Simulation summary

SnSSe, sheet, +2.4% uniaxial strain along a shortest lattice vector, other dimensions held | r2SCAN | m<sub>e</sub>* 0.35 m₀
Zr<sub>3</sub>GeO<sub>8</sub> in C2/m, no. 12, lattice parameters set to Sn<sub>3</sub>GeO<sub>8</sub> values | MS2 | harmonic average of the effective mass of holes over crystal directions 2.092 m₀
PbCdS<sub>2</sub>O<sub>6</sub> in Pm, no. 6, (001) in-plane biaxial strain of +1.5%, no out-of-plane cell relaxation | PBEsol | m<sub>e</sub>* 1.14 m₀
TiTaSiGe in Pmmm | WC | ΔH<sub>f</sub> -0.4 eV/atom
TiVO<sub>4</sub> in I-4m2, no. 119, initialized in the F<sub>222</sub> phase | PBEsol | theoretical density 4.122 g/cm^3 | mean NN distance 1.909 Å | lattice parameter a 3.743 Å | lattice constant c 9.361 Å | minimum V–neighbor distance d<sub>min</sub> 1.902 Å
C15 HfCr<sub>2</sub> | PBE | V/N 15 Å3/atom
W<sub>3</sub>TiS<sub>4</sub>Te<sub>4</sub> in Pm, no. 6 | PBE+D3(BJ) | calculated E<sub>g</sub> 0.0 eV
BaPbZr2O6 in I-42m | PBE | calculated minimum direct band gap 3.486 eV
In<sub>2</sub>AlAs<sub>3</sub> in P3m1, no. 156 | PET-OMat-S (machine-learned potential) | V/N 28 Å3/atom
CSi<sub>5</sub> in P3m1, no. 156 | PBEsol | Debye temperature from elastic wave velocities 607.9 K
Mg<sub>2</sub>Sn<sub>3</sub>O<sub>8</sub> in C2/m, no. 12 | MACE-MPA-0 (machine-learned potential) | ΔH<sub>f</sub> -2.1 eV/atom
rock-salt yttrium antimonide, lattice parameters set to YBi values | HSE06 | calculated E<sub>g</sub> 0.0 eV
Bi<sub>2</sub>SeTe<sub>2</sub>, freestanding sheet, uniaxial ΔL/L<sub>0</sub> = +1% along the in-plane direction orthogonal to a shortest lattice vector | CHGNet 0.3.0+D3(BJ) (machine-learned potential) | strain energy E<sub>s</sub> 0.061 meV atom⁻¹ | 2D uniaxial stress σ (positive in tension) 0.066 N/m
cubic LaCoO3 in Pm-3m, at 5 GPa | r2SCAN | lattice parameter a 3.783 Å | theoretical density 7.540 g/cm^3 | mean NN distance 2.048 Å | minimum distance from Co to its nearest neighbors 1.892 Å | longest Co–neighbour distance in the first coordination sphere 1.892 Å | relative volume variation -2.318 % [experiment: LaCoO3 (Pm-3m) at ambient pressure: a = 3.82 Å (diffraction); LaCoO3 (R-3c) at ambient pressure: density = 7280 kg/m³, or 7.28 g/cm³ (298 K, from lattice constants)]
CuAu<sub>3</sub> in Pm-3m, no. 221 | MACE-MPA-0 (machine-learned potential) | V/N 17 Å3/atom [experiment: volume = 15.58 Å³/atom (diffraction)]
CdZnSe2 in P3m1, +1.5% uniaxial strain along [0001], other dimensions held | PBE0@PBE | calculated minimum direct band gap 2.240 eV [experiment: unstrained CdZnSe2 (alloy, F-43m): band gap = 2.1 eV (experimental value quoted from Adachi's 2009 compilation)]
K<sub>3</sub>BiMn<sub>2</sub>O<sub>6</sub> in Fddd, no. 70 | r2SCAN | magnetization M 0.0 μB per atom
YGaN<sub>2</sub> in P4/mmm, no. 123 | PBEsol (remark: doubtful) | near-Fermi-level density of states (DOS, window half-width ≈ 0.2 eV) 0.138 states/eV per atom
InCu3O2 in R-3m, at 5 GPa | PBE | near-Fermi-level density of states (DOS, window half-width ≈ 0.2 eV) 0.109 states/eV per atom
Mo3ReS8 in Imm2, +1.2% uniaxial strain along [100] | LDA | calculated E<sub>g</sub> 0.0 eV
Mn<sub>2</sub>Fe<sub>4</sub>CdSn in R-3m, no. 166 | PBE | ΔH<sub>f</sub> 0.3 eV/atom
Sc<sub>2</sub>Sn<sub>2</sub>S<sub>5</sub>, freestanding sheet, lattice parameters set to Sc<sub>2</sub>Ge<sub>2</sub>S<sub>5</sub> values | r2SCAN | calculated E<sub>g</sub> 0.0 eV
Pb<sub>3</sub>HfTi<sub>2</sub>O<sub>9</sub> in Cmmm, no. 65 | r2SCAN | lattice parameter a 5.657 Å | b-axis lattice constant 16.96 Å | lattice constant c 4.020 Å | theoretical density 8.955 g/cm^3 | mean NN distance 2.099 Å
Ni<sub>3</sub>Cu<sub>3</sub>Sn<sub>2</sub> in Pm, no. 6, uniaxial strain ε = -2% along [001] | MACE-MPA-0 (machine-learned potential) | V/N 13 Å3/atom
VSnS<sub>4</sub> in P2/m, no. 10, +3% biaxial strain parallel to (100) | PBE+D3(BJ) | V/N 20 Å3/atom
IrO2 in P42/mnm | SCAN | V/N 11 Å3/atom [experiment: volume = 10.68 Å³/atom (diffraction)]
ordered Ga<sub>0.25</sub>In<sub>0.75</sub>Sb in Amm2, no. 38, uniaxial strain ε = +3.6% along [010] | PBEsol | lattice parameter a 4.536 Å | b-axis lattice constant 9.417 Å | lattice constant c 12.59 Å | theoretical density 5.565 g/cm^3 | mean NN distance 2.760 Å | minimum distance from Sb to its nearest neighbors 2.714 Å
ordered Cd<sub>0.5</sub>Zn<sub>0.5</sub>Se<sub>0.5</sub>Te<sub>0.5</sub> in P3m1, no. 156, uniaxial strain ε = -0.8% along [11-20] | SevenNet-0 (machine-learned potential) (remark: without LO-TO splitting) | ω<sub>max</sub>(Γ) 179 cm⁻¹
delta-titanium hydride in Fm-3m, no. 225, -2.25% biaxial strain parallel to (110) | PBEsol (remark: doubtful) | average band velocity magnitude at E<sub>F</sub> 2.052 10⁵ m/s
NbTiCo<sub>4</sub> in F-43m, no. 216 | PBE | near-Fermi-level density of states (DOS, window half-width ≈ 0.2 eV) 1.467 states/eV per atom | spin polarisation near the Fermi level -2.81 % | maximum site-projected spin moment 0.209 Bohr magnetons
InGa<sub>3</sub>N<sub>3</sub>As in P3m1, no. 156 | PBE | near-Fermi-level density of states (DOS, window half-width ≈ 0.2 eV) 0.120 states/eV per atom
Sn4Si3C in Pm | LDA | near-Fermi-level density of states (DOS, window half-width ≈ 0.2 eV) 0.299 states/eV per atom